Calculated properties

Calculations on an Au-for-Zr substitution in reidite (ZrSiO4) [I41/a, tetragonal] (doped with 12.5% gold) with AM05 yield a calculated widest gap near the Fermi level of 2.707 eV and a calculated gap between filled and empty levels of 0.105 eV. Experimentally, undoped ZrSiO4 (I41/amd) has a band gap of 7.1 eV (estimate from synchrotron-excited luminescence spectra).